DFT results

Mn2FePb (P4/mmm) by mBEEF => average DOS within approximately ±0.4 eV of the Fermi level 0.691 states/eV per atom, spin polarisation of the electronic states near the Fermi level -46.02 %, largest local spin magnetic moment μ$_{spin}$ 3.945 Bohr magnetons
ScAlN2 (I41/amd), -1.5% biaxial strain in the (110) plane by GGA-PBEsol (remark: doubtful) => static ε$_r$ 69
Ga1 Ge1 K1 S2 Se2 (C2) by HSE06 hybrid DFT => heat of formation -0.8 eV/atom
cubic calcium fluoride by SevenNet-l3i5 (machine-learned potential) => lowest zone-center optical phonon frequency (negative if imaginary) 216.3 cm^-1
ordered AuBr$_{0.5}$I$_{0.5}$ (P-42$_1$m), -0.5% uniaxial strain along [110] by PET-MAD-S 1.6+D3(BJ) (machine-learned potential) => cell volume per atom 29 Å3/atom
As1 P2 Rb1 Zn4 (P4/mmm) by r2SCAN+SOC => directional harmonic mean hole mass ⟨1/m$_h$*⟩⁻¹ 0.322 m_e
tellurium (Te) (P3$_1$21), +1% uniaxial strain along [0001] by GGA-PBEsol (remark: doubtful: it relaxed to a cell whose proportions differ from the given one's by over 8%) => lowest zone-center optical phonon frequency (negative if imaginary) 80.55 cm^-1
ruthenium (Ru) (Fm-3m) by GGA-PBEsol => calculated energy gap 0.0 eV [observed: Ru (P63/mmc): band gap 0 eV (a metal, no gap)]
Al1 Ca1 Pt3 Zn1 (P2/m) by GGA-PBEsol => bulk modulus K 140 GPa
Br1 Lu1 Mo1 O4 (P-1), +1.6% uniaxial strain along [001], other dimensions held by DD-RSH-CAM+SOC => calculated minimum direct band gap 4.629 eV
Ga1 Ru2 Sc3 (P4/mmm) by PET-OMat-S (machine-learned potential) (remark: without LO-TO splitting) => highest Γ-point phonon frequency 288 cm^-1
Mn1 Ni1 Sr1 Zn1 (R3m) by r2SCAN+rVV10 => average DOS within approximately ±0.2 eV of the Fermi level 0.637 states/eV per atom, mean Fermi velocity ⟨v$_F$⟩ 3.720 10⁵ m/s, spin polarisation of the electronic states near the Fermi level -39.92 %, largest local spin magnetic moment μ$_{spin}$ 3.936 Bohr magnetons
AlTiTa (P4/nmm) by TPSS (remark: doubtful: it includes the strain energy of another functional's geometry) => heat of formation -0.1 eV/atom
La2Cu2Sn (Cmmm) by HSE06 hybrid DFT => heat of formation -0.5 eV/atom
Al3 Fe2 Mn1 (P4/mmm) by GGA-PBEsol => average DOS within approximately ±0.2 eV of the Fermi level 0.956 states/eV per atom, spin polarisation of the electronic states near the Fermi level -68.61 %, modulus of rigidity (Hill average) 100.4 GPa, Hill Young's modulus E$_H$ 253.0 GPa, C11 257.6 GPa, C12 131.9 GPa
Hf1 Nb5 Pd2 (Immm) by GGA-PBEsol => average DOS within approximately ±0.4 eV of the Fermi level 1.008 states/eV per atom, modulus of rigidity (Hill average) 51.25 GPa, Hill Young's modulus E$_H$ 140.4 GPa, max. Γ phonon freq. (computed cell) 226.7 cm^-1, Hill-averaged Poisson ratio 0.370, aggregate compressional wave velocity V$_P$ 4.891 km/s
Cu1 In3 P2 S2 (P-4m2) by r2SCAN meta-GGA => heat of formation -0.5 eV/atom
Pb2SnCdSe4 (Pm), on the lattice of Pb2SnZnSe4 by PBE0 => calculated energy gap 2.1 eV
Nb3Co2Mg3 (P-62m) by PET-OMat-S (machine-learned potential) => modulus of rigidity (Hill average) 56.23 GPa, Hill Young's modulus E$_H$ 145.9 GPa, C11 191.2 GPa, C12 74.38 GPa, C13 93.00 GPa, C33 178.6 GPa
stannite Ag$_2$CoSnS$_4$, +1.6% biaxial strain in the (100) plane by HSE06 hybrid DFT => cell volume per atom 23 Å3/atom
Cr1 Ga1 Nb2 O8 (C2/m) by GGA-PBEsol => modulus of rigidity (Hill average) 43.18 GPa, Hill Young's modulus E$_H$ 111.3 GPa, max. Γ phonon freq. (computed cell) 886.5 cm^-1, largest local spin magnetic moment μ$_{spin}$ 2.426 Bohr magnetons, Hill-averaged Poisson ratio 0.289, aggregate compressional wave velocity V$_P$ 5.481 km/s
Cl2 Co1 F4 Sn1 (P-1) by r2SCAN meta-GGA (remark: doubtful: it relaxed to a cell whose proportions differ from the given one's by over 8%) => bulk modulus K 31 GPa
Ga2 Ni1 Zr6 (P-62m), at 4 GPa by HSE06 hybrid DFT => calculated energy gap 0.0 eV
ordered CdS$_{0.5}$Te$_{0.5}$ (Pmn2$_1$), at 0.5 GPa by HSE06 hybrid DFT => maximum first-shell Cd–neighbour separation r$_{max}$ 2.826 Å, ΔV/V -1.026 %
Be1 Cd3 S2 Te2 (Fmm2) by mBJ => directional harmonic mean hole mass ⟨1/m$_h$*⟩⁻¹ 0.509 m_e
Ca2 Si3 (Immm) by MACE-MPA-0 (machine-learned potential) => modulus of rigidity (Hill average) 34.09 GPa, Hill Young's modulus E$_H$ 86.70 GPa, Hill-averaged Poisson ratio 0.272, aggregate compressional wave velocity V$_P$ 6.408 km/s, isotropic aggregate V$_S$ 3.587 km/s, Debye temperature derived from elastic moduli 433.6 K
NiS2 (Pnnm) by r2SCAN+rVV10 => cell volume per atom 15 Å3/atom [observed: NiS2 (Pa-3): volume 15.33 Å³/atom (diffraction)]
In1 Pt2 Zn1 (Pmm2), +1% biaxial strain in the (010) plane by r2SCAN+SOC => calculated energy gap 0.0 eV
Mg3PtPd2 (P4/mmm) by r2SCAN+rVV10 => average DOS within approximately ±0.4 eV of the Fermi level 0.249 states/eV per atom
Mo5 Sc1 (C2/m), -0.75% biaxial strain in the (001) plane by SevenNet-0 (machine-learned potential) => lowest zone-center optical phonon frequency (negative if imaginary) 62.84 cm^-1
In3GaSe3S (R3m) by rev-vdW-DF2 => calculated minimum direct band gap 0.191 eV
Bi2 O6 Pb1 Ti1 (R3) by GGA-PBEsol (remark: without LO-TO splitting) => highest Γ-point phonon frequency 605 cm^-1